First-principles data

| Compound | Symmetry | Case | Functional | Remark | top zone-centre optical mode [cm^-1] | experiment |
|---|---|---|---|---|---|---|
| rock-salt VC | Fm-3m | +2.25% shear strain between [110] and [001] | PBEsol | without LO-TO splitting | 574 | - |
| ZnRh2Ge | P4/mmm | - | MACE-MPA-0 (machine-learned potential) | without LO-TO splitting | 217 | - |
| AlIn3Sb2As2 | C2 | at p = 0.5 GPa | SevenNet-l3i5 (machine-learned potential) | without LO-TO splitting | 331 | - |
| ZrHfO | P3m1 | - | MACE-MPA-0 (machine-learned potential) | without LO-TO splitting | 336 | - |
| rhombohedral graphite (C) | R-3m | +3.38% shear strain between [1-100] and [11-20] | LDA | without LO-TO splitting | 1609 | unstrained C (diamond, Fd-3m): highest zone-centre phonon = 1332 cm⁻¹ (single crystal, Raman) |
| MnCrV4 | P4/mmm | - | HSEsol | without LO-TO splitting | 366 | - |
| YLa2Mg | I-4m2 | - | PBEsol | without LO-TO splitting | 192 | - |
| Rh9TiTa2 | P-3m1 | - | PET-OMat-S (machine-learned potential) | without LO-TO splitting | 245 | - |
| 3R-GaAgO2 | - | - | r2SCAN | without LO-TO splitting | 670 | highest zone-centre phonon = 674 cm⁻¹ (3-layer polytype, powder, Raman) |
| Tl2BaSe4 | Cccm | - | PET-OMat-S (machine-learned potential) | without LO-TO splitting | 190 | - |
| AlGaCuTa | Pmmm | - | r2SCAN | without LO-TO splitting | 356 | - |
| TaS2 | R-3m | -2.4% biaxial strain parallel to (0001), zero out-of-plane strain | rVV10 | without LO-TO splitting | 371 | unstrained TaS2 (2H, P63/mmc): highest zone-centre phonon = 404 cm⁻¹ (single crystal, 300 K, Raman spectroscopy) |
| RhBaAsO6 | P312 | - | SevenNet-0+D3(BJ) (machine-learned potential) | without LO-TO splitting | 626 | - |
| SnCuLa3Se7 | P63 | biaxial ε_∥ = +1.2%, (0001) plane | r2SCAN | without LO-TO splitting | 263 | - |
| CaAs2O6 | P-31m | - | PBEsol | without LO-TO splitting | 729 | - |
| AuRh2Zr | P4/mmm | in the ZrRh2Cu lattice | PET-OMat-S (machine-learned potential) | without LO-TO splitting | 234 | - |
| HfZnCu2S4 | I-42m | - | r2SCAN | without LO-TO splitting | 373 | - |
| Pt5YAs | P4/mmm | - | PBEsol | without LO-TO splitting | 242 | - |
| ZnPd3Ag2 | P4/mmm | - | PBEsol | without LO-TO splitting | 227 | - |
| Sn2GaLiO6 | R3 | - | PBEsol | without LO-TO splitting | 680 | - |
| Pd2Nb | Immm | - | PET-OMat-S (machine-learned potential) | without LO-TO splitting | 186 | - |
| WPd2 | Immm | +3% biaxial strain in the (001) plane, other dimensions held | r2SCAN | without LO-TO splitting | 208 | - |
| Sn2Ge3Se6 | C2 | - | PET-MAD-S 1.6 (machine-learned potential) | without LO-TO splitting | 198 | - |
| Ag2LaSrSi2 | P-3m1 | in the SrLaAg2Ge2 lattice | PBEsol | doubtful: it relaxed to a cell whose proportions differ from the given one's by over 8%; without LO-TO splitting | 241 | - |
| HI | Cmc21 | at p = 1 GPa | HSE06+D3 | without LO-TO splitting | 2112 | - |
| Ba2SrZr3O9 | P3m1 | - | MACE-MPA-0 (machine-learned potential) | without LO-TO splitting | 763 | - |
| La2MgZnN | P4/mmm | at 3 GPa | PBEsol | without LO-TO splitting | 583 | - |
| Sn2YCa | Amm2 | - | PET-OMAD-S (machine-learned potential) | without LO-TO splitting | 195 | - |
| Al2Cu2NiIrMo2 | P-4m2 | - | PET-OMat-S (machine-learned potential) | doubtful: it relaxed to a cell whose proportions differ from the given one's by over 8%; without LO-TO splitting | 329 | - |
| Ti6Ta3ZrHf2 | Cmmm | - | r2SCAN | without LO-TO splitting | 280 | - |
| ZnCo2ZrHf | Imm2 | [010] axis strained uniaxially by +2.25% | PBEsol | without LO-TO splitting | 262 | - |
| Zn3CdS3Se | R3m | - | PBEsol | without LO-TO splitting | 335 | - |